We ran SevenNet-l3i5 (machine-learned potential) on Zr3Si3N8 [R3] ([0001] axis strained uniaxially by +0.8%) and found that its volume per atom is 12.0 Å3/atom.
Measurements on VC (cubic face-centered, Fm-3m) find a formation enthalpy of -24.1 kcal/mol. When WC-type VC is calculated with LDA (remark: doubtful), the enthalpy of formation is -0.16 eV atom⁻¹.
We ran PBE on ordered Sr0.5Ca0.5RuO3 [I-42m] and found that its unit-cell edge length a is 5.494 Å, its length of lattice vector c is 8.003 Å, its mass per unit volume is 5.854 g cm⁻³, its mean NN distance is 2.097 Å, its minimum first-shell distance around Sr is 2.565 Å and its maximum first-shell bond length around strontium is 2.747 Å.
When ordered MgS0.25Se0.25Te0.5 [P-42m] is calculated with PBEsol, the lowest zone-centre optic mode frequency (negative when imaginary) is 55.38 cm-1.
When the yttrium gallium aluminum nitride YGaAl2N4 [P3m1] ([0001] axis strained uniaxially by -3%) is calculated with PBE, the volume per atom is 12.5 Å3/atom.
When natrite (Na2CO3) (-0.75% isotropic strain within the (001) plane) is calculated with PBEsol+D3(BJ), the m_e* is 0.62 m_0.
When 2H-GaSb ([11-20] axis strained uniaxially by +2.4%) is calculated with SevenNet-l3i5 (machine-learned potential), the energy relative to the unstrained structure is 2.342 meV per atom and the uniaxial stress (+ tensile, − compressive) is 1.066 GPa.
When Nb2O5 [P21/m] is calculated with PBE+D3(BJ), the average distance from the Nb site to the atoms in its nearest-neighbour shell is 1.873 Å.
Experiment gives RbLaS2 (R-3m) an optical gap of 3.84 eV (at room temperature, from photoluminescence excitation spectra, on an Eu-doped single crystal). We ran HSE06@PBE on the rubidium lanthanum sulfide RbLaS2 [R-3m] and found that its calculated band gap E_g is 3.55 eV.
We ran PBEsol on PdCoOS [R3m] ([0001] axis strained uniaxially by +1.2%) and found that its volume per atom is 12.6 Å3/atom.
When the gold lead tin phosphide Au4PbSnP4 [Amm2] (under 4 GPa) is calculated with r2SCAN, the volume per atom is 20.1 Å3/atom.
When the titanium chromium nitride TiCrN2 [Pmm2] is calculated with PBEsol, the DOS near E_F (about ±0.2 eV) is 0.189 states/eV per atom and the Fermi-surface average of v_F is 2.466 10⁵ m/s.
When unstrained SiC (6H) is measured, the band gap is 3.0 eV (indirect, approximate). When 39R-SiC (+3% isotropic strain within the (11-20) plane) is calculated with SCAN, the calculated band gap E_g is 1.89 eV.
We ran PBE+U on the ruthenium manganese oxide RuMnO4 [C2/m] and found that its unit-cell edge length a is 10.42 Å, its b-axis lattice constant is 9.582 Å, its length of lattice vector c is 7.134 Å and its angle β between the conventional lattice vectors a and c is 104.5 degrees.
We ran PBEsol on intermetallic LuMnHg2 [P4/mmm] and found that its enthalpy of formation is -0.11 eV atom⁻¹.
We ran HSE06@PBE on Pb2OF2 [C2/m] and found that its calculated E_g (direct) is 3.723 eV.
We ran LDA on intermetallic Ti2CoCu [P21/m] and found that its calculated band gap E_g is 0.00 eV.
Measurements on Ga2O3 (C2/m) find a volume of 10.44 Å³/atom (273 K, diffraction). We ran SevenNet-l3i5 (machine-learned potential) on Ga2O3 [P-4m2] and found that its volume per atom is 11.6 Å3/atom.
When ordered Cs0.5Rb0.5PbI3 [P4/mmm] (under 1.5 GPa) is calculated with HSE06, the calculated band gap E_g is 1.59 eV.
We ran r2SCAN on ordered CdS0.6Se0.4 [R3m] (+2% isotropic strain within the (0001) plane) and found that its calculated E_g (direct) is 1.168 eV.
When intermetallic NbTi [Pm-3m] is calculated with RPBE, the DOS near E_F (about ±0.2 eV) is 1.917 states/eV per atom and the Fermi-surface average of v_F is 3.961 10⁵ m/s.
Experiment gives unstrained HfO2 (phase not stated) a static permittivity of 25 (bulk value). We ran PBE on rutile HfO2 [P42/mnm] (-2% isotropic strain within the (001) plane) and found that its total (electronic + ionic) dielectric constant is 27.1.
We ran Stillinger-Weber (force field) on Cd3ZnS4 [P3m1] (-2.4% biaxial strain in the (0001) plane) and found that its energy relative to the unstrained structure is 12.98 meV per atom and its average in-plane normal stress (+ tensile, − compressive) is -3.792 GPa.
Experiment gives Y2O3 (Ia-3) an optical gap of 5.61 eV (polycrystal, Tauc analysis of the UV absorption edge). When cubic Y2O3 is calculated with HSE06@PBE, the calculated band gap E_g is 5.79 eV.